Computed values

Task: estimate the r2SCAN result for O7Tl2U2 (space group Imma).
Answer: average volume per atom 17.6 A^3/atom

Q: What does rev-vdW-DF2 give for PS4Tl3 (space group I-43m)?
A: The average volume per atom is 27.4 A^3/atom.
Measurements on PS4Tl3 (Pnma) find a volume of 26.53 Å³/atom (diffraction).

Task: estimate the PBE result for Al7Cs (space group R-3m).
Answer: E_f 0.08 eV per atom

Q: What does r2SCAN give for Al5Sb2Zr3 (space group Cmmm)?
A: The average volume per atom is 19.6 A^3/atom.